{"formula": "AgBGe", "sg": "P63/mmc", "xc": "MACE-MPA-0 (machine-learned potential)", "remark": "doubtful: it relaxed to a cell whose proportions differ from the given one's by over 8%", "V/N [Å³/atom]": 15.3}
{"formula": "FeCo", "sg": "Pm-3m", "case": "on the lattice of BeCo", "xc": "DFT-r2SCAN", "net magnetic moment μ [μ_B/atom]": 2.24, "measured": "unstrained FeCo (phase not stated): saturation moment per atom 2.4 μB (293 K)"}
{"formula": "C", "sg": "Fmmm", "xc": "rVV10", "V/N [Å³/atom]": 9.0, "measured": "volume 8.74 Å³/atom (diffraction)"}
{"formula": "ordered WSe0.25Te1.75", "sg": "P3m1", "case": "-1% uniaxial strain along [1-100]", "xc": "rev-vdW-DF2", "average transverse strain [%]": 0.193}
{"formula": "SnSiGe2", "sg": "P3m1", "xc": "DFT-PBE", "mean density of states in a window of roughly ±0.2 eV centred on EF [states/eV per atom]": 0.084}
{"formula": "La2ScGaO6", "sg": "P21/c", "xc": "DFT-PBEsol", "min. optical phonon freq. at Γ (imag. as negative) [cm^-1]": 86.54}
{"formula": "ZrSnS4", "case": "sheet, -1% uniaxial strain in its plane, at right angles to a shortest lattice vector", "xc": "DFT-HSE06", "ionization energy [eV]": 7.25}
{"formula": "rhombohedral Sb", "case": "-3% biaxial strain in the (10-10) plane", "xc": "PET-OMat-S (machine-learned potential)", "V/N [Å³/atom]": 30.9, "measured": "unstrained Sb (R-3m): volume 29.99 Å³/atom (78 K, diffraction)"}
{"formula": "InSbSe3", "case": "isolated sheet", "xc": "DFT-PBE", "min. optical phonon freq. at Γ (imag. as negative) [cm^-1]": 25.55}
{"formula": "ordered Sn0.25Si0.75", "sg": "R3m", "xc": "DFT-r2SCAN", "V/N [Å³/atom]": 23.5}
{"formula": "CaHfMn4Si4", "sg": "C2/m", "xc": "PET-OMat-S (machine-learned potential)", "V/N [Å³/atom]": 15.0}
{"formula": "GeSSe", "sg": "P3m1", "xc": "PBE+D3(BJ)", "K0 [GPa]": 39}
{"formula": "Y4InN5", "sg": "R-3m", "case": "on the lattice of Sc4InN5", "xc": "DFT-PBEsol", "calculated band gap Eg [eV]": 0.34}
{"formula": "Fe5Ni", "sg": "Cmmm", "case": "at 7.5 GPa", "xc": "DFT-PBE", "V/N [Å³/atom]": 11.4}
{"formula": "Na2CoSnO4", "sg": "C2/m", "case": "+2% biaxial strain in the (001) plane, other dimensions held", "xc": "r2SCAN+rVV10", "net magnetic moment μ [μ_B/atom]": 0.38}
{"formula": "W2S3Se", "sg": "P3m1", "xc": "HSE06@PBE", "calculated direct band gap [eV]": 1.812}
{"formula": "ordered Hf0.5Ti0.5N", "sg": "P4/mmm", "xc": "DFT-PBEsol", "C13 [GPa]": 111.0, "C33 [GPa]": 652.6, "C44 [GPa]": 143.0, "VRH Poisson's ratio": 0.239, "polycrystalline longitudinal sound velocity [km s⁻¹]": 7.276, "transverse wave speed cT in a polycrystalline solid [km s⁻¹]": 4.262}
{"formula": "Pr2CuO4", "sg": "I4/mmm", "case": "+2.4% shear strain between [100] and [001]", "xc": "DFT-PBEsol", "mean density of states in a window of roughly ±0.2 eV centred on EF [states/eV per atom]": 1.934, "spin polarization P close to the Fermi level [%]": 96.32, "largest on-site spin moment [μ_B]": 1.687, "strain energy per atom [meV per atom]": 0.925, "shear stress [GPa]": 0.949, "measured": "unstrained Pr2CuO4 (I4/mmm): ordered moment 0.4 μB (for Cu, neutron diffraction)"}
{"formula": "KAg3Se2", "sg": "C2/m", "case": "+1.5% biaxial strain in the (010) plane", "xc": "DFT-r2SCAN", "maximum first-shell Ag–neighbour separation r_max [Å]": 3.191, "εzz (z normal to the (010) plane) [%]": -1.020}
{"formula": "romarchite (SnO)", "case": "+1.6% biaxial strain in the (001) plane, other dimensions held", "xc": "revPBE+D3(BJ)", "remark": "without LO-TO splitting", "highest phonon wavenumber at q = 0 (without LO–TO splitting) [cm^-1]": 506}
{"formula": "Si2GeO6", "sg": "C222", "case": "+1.5% biaxial strain in the (100) plane", "xc": "CHGNet 0.3.0 (machine-learned potential)", "V/N [Å³/atom]": 15.1}
{"formula": "MgZrInC", "sg": "P-6m2", "xc": "SevenNet-l3i5 (machine-learned potential)", "K0 [GPa]": 62}
{"formula": "Ag5Zn8", "sg": "I-43m", "xc": "DFT-PBEsol", "remark": "doubtful", "mean density of states in a window of roughly ±0.4 eV centred on EF [states/eV per atom]": 0.197}
{"formula": "ordered Sc0.875In0.125N", "sg": "C2/m", "case": "+1% biaxial strain in the (010) plane", "xc": "DFT-PBEsol", "reciprocal of the direction-averaged inverse hole effective mass [m₀]": 0.360}
{"formula": "VPtTe4", "sg": "P2/m", "case": "-1% biaxial strain in the (001) plane", "xc": "DFT-PBE", "net magnetic moment μ [μ_B/atom]": 0.28}
{"formula": "BaSrTi2O6", "sg": "Imm2", "case": "+3.6% biaxial strain in the (010) plane, other dimensions held", "xc": "DFT-PBE", "reciprocal of the direction-averaged inverse hole effective mass [m₀]": 1.405, "strain energy per atom [meV per atom]": 16.96, "average in-plane normal stress (+ tensile, − compressive) [GPa]": 5.366}
{"formula": "Sb2RuFeO6", "sg": "C2/m", "xc": "MACE-MPA-0 (machine-learned potential)", "min. optical phonon freq. at Γ (imag. as negative) [cm^-1]": -286.9}
{"formula": "CdCu4O5", "sg": "I-4m2", "xc": "DFT-r2SCAN", "mean density of states in a window of roughly ±0.2 eV centred on EF [states/eV per atom]": 0.986}
{"formula": "β-LiAl", "xc": "DFT (LDA)", "V/N [Å³/atom]": 15.3}
{"formula": "LuY", "sg": "Pm-3m", "xc": "LDA (VWN)", "remark": "doubtful: it includes the strain energy of another functional's geometry", "ΔE (vs. P-6m2 phase) [meV per atom]": 126.1}
{"formula": "HfZr", "sg": "P-6m2", "xc": "DFT (LDA)", "mean density of states in a window of roughly ±0.2 eV centred on EF [states/eV per atom]": 0.953, "⟨vF⟩ [10⁵ m/s]": 2.968}
{"formula": "SnGeO4", "sg": "Cmmm", "case": "-3% biaxial strain in the (010) plane", "xc": "WC", "remark": "doubtful: the result may owe much to the strain of another method's geometry", "calculated direct band gap [eV]": 1.310}